Compound, Symmetry, System, observed, Theory, Remark, Result
Ti2AlN3, P6_3mc, -, -, DFT-PBE, -, second-order elastic constant C33 287.9 GPa; second-order elastic constant C44 72.93 GPa
BaCaC2O6, R-3m, -, -, DFT-PBEsol, -, electron effective mass m* 0.76 m₀
KMgBi, P4/nmm, -, -, DFT-r2SCAN, -, volume 33.7 Å^3/atom
ReO3-type aluminum trifluoride, -, -, AlF3 (R-3c): volume 10.90 Å³/atom (diffraction), DFT-PBE, -, volume 12.1 Å^3/atom
Y2InN3, P-3m1, under an applied pressure of 15 GPa, -, DFT-PBEsol, -, lattice parameter along the a axis 3.338 Å; unit-cell parameter c 7.899 Å; theoretical density 7.292 g/cm^3; average nearest-neighbor distance ⟨d_NN⟩ 2.325 Å; shortest In–neighbor distance in the first coordination shell 2.312 Å; maximum first-shell bond length around indium 2.312 Å
Ta3SbN4O4, Cm, -, -, PET-OMat-S (machine-learned potential), -, bulk modulus B 209 GPa
cubic perovskite potassium germanium iodide, -, -, -, HSE06@PBE, -, computed band-gap energy 0.79 eV
ordered In0.75Al0.25N, Pm, -2% uniaxial deformation along [100], -, PBE0@PBE, -, computed band-gap energy 2.08 eV
ordered Sc0.25Al0.75N, P3m1, with the lattice vectors of GaAl3N4, -, DFT-PBE, -, orientationally averaged effective hole mass (harmonic average) 1.235 m₀
ordered Hf0.25Zr0.75Se2, P-43m, -, -, AM05, doubtful, orientationally averaged effective hole mass (harmonic average) 0.348 m₀
germanium monoselenide, -, 2D slab, -, DFT-PBEsol, -, average nearest-neighbor distance ⟨d_NN⟩ 2.505 Å; separation of the outermost nuclei along the surface normal 2.641 Å; lattice parameter along the a axis 3.943 Å; b lattice parameter 4.069 Å; average Se-site bond length (3 nearest neighbors) 2.612 Å
manganese dioxide, P4_2nm, "biaxial ε_∥ = -3%, (001) plane", "unstrained MnO2 (pyrolusite, P42/mnm): density 5 g/cm³", DFT-PBE, -, lattice parameter along the a axis 4.305 Å; unit-cell parameter c 2.940 Å; theoretical density 5.298 g/cm^3; average nearest-neighbor distance ⟨d_NN⟩ 1.864 Å; shortest Mn–neighbor distance in the first coordination shell 1.864 Å; maximum first-shell bond length around manganese 1.902 Å